## monoclinic MgCdHg2S4 (Cm)
hybrid DFT (HSE06) results
computed bandgap energy: 1.46 eV

## hexagonal La2O3 (P-3m1), +1.2% [0001]/[11-20] shear strain
DD-PBE0 results
computed bandgap energy: 5.70 eV
measured: unstrained La2O3 (P-3m1): band gap 6.0 eV (indirect, approximate)

## rhombohedral PbS2 (R-3m)
HSE06+D3(BJ) results
computed bandgap energy: 0.00 eV

## trigonal Cd3SSe2 (P3m1)
M06-SX results
computed bandgap energy: 1.63 eV

## CdZn2STe2 (I-4m2), +3% uniaxial strain along [001], other dimensions held
hybrid DFT (HSE06) results
computed bandgap energy: 1.54 eV

## hexagonal SrNi2In3 (P6/mmm)
HISS results
computed bandgap energy: 0.00 eV

## trigonal SnSi5C6 (P3m1), (0001)-plane biaxial strain: -2.4%, cell clamped out of plane
DFT-LDA results
computed bandgap energy: 0.49 eV

## orthorhombic MgZn3S3Se (Amm2), -1% isotropic strain within the (001) plane
hybrid DFT (HSE06) results
computed bandgap energy: 3.09 eV

## tetragonal HfPdNi2Ge2 (P4mm)
revTPSS results
computed bandgap energy: 0.00 eV

## SnPt2S6 (C2/m)
optB88-vdW results
computed bandgap energy: 1.21 eV

## monoclinic Y2Ag2Se3S (Cm)
WC results
computed bandgap energy: 1.73 eV

## t-LaNbO4
HISS results
computed bandgap energy: 6.75 eV
measured: LaNbO4 (monoclinic fergusonite, C2/c): band gap 4.35 eV (powder, UV-vis diffuse reflectance)

## monoclinic InSbF6 (C2/m), +0.75% [100]/[010] shear strain
DD-RSH-CAM+SOC results
remark: doubtful: the cell may not be fully relaxed
computed bandgap energy: 6.53 eV

## cubic Ba3MgO (Pm-3m), -1% isotropic strain within the (001) plane
SCAN results
computed bandgap energy: 0.00 eV

## tetragonal AlLaSn (I4/mmm)
hybrid DFT (HSE06) results
computed bandgap energy: 0.00 eV

## rhombohedral ZnSnF6 (R-3)
vdW-DF-cx results
computed bandgap energy: 3.90 eV

## rhombohedral FrKBr2 (R-3m), using the FrKCl2 cell parameters
r²SCAN+D3(BJ) results
computed bandgap energy: 4.85 eV

## monoclinic Cd2MnICl5 (Cm)
rVV10 results
computed bandgap energy: 1.50 eV

## rhombohedral PdNi2Sn4 (R-3m), at a pressure of 4 GPa
DFT (PBEsol) results
computed bandgap energy: 0.00 eV

## tetragonal Zr2NbRh (P4/mmm), using the Zr2NbAu cell parameters
DFT (PBEsol) results
computed bandgap energy: 0.00 eV

## monoclinic RbAsS2 (Cc), +2% isotropic strain within the (010) plane
M06-SX results
computed bandgap energy: 3.05 eV

## tetragonal LuCoC (P42/mmc)
DFT (PBEsol) results
computed bandgap energy: 0.00 eV

## tetragonal Zn2Sc2Zr (I4/mmm)
hybrid DFT (HSE06) results
computed bandgap energy: 0.00 eV

## cubic Sr3GeO5 (P-43m), at a pressure of 15 GPa
DFT (r2SCAN) results
computed bandgap energy: 3.10 eV